- KO₆SrTaTi (No. 8): evGW0 from r²SCAN minimum direct band gap (evGW0) 4.33 eV
- InAlSe3 (R3m): evGW0 from r²SCAN minimum direct band gap (evGW0) 2.34 eV
- tetragonal FOY (No. 129): evGW0 from r²SCAN minimum direct band gap (evGW0) 7.87 eV [expt.: FOY (R-3m): band gap 7.2 eV (powder)]
- Cs₂MgO₆P₂ (No. 166): evGW0 from r²SCAN minimum direct band gap (evGW0) 8.14 eV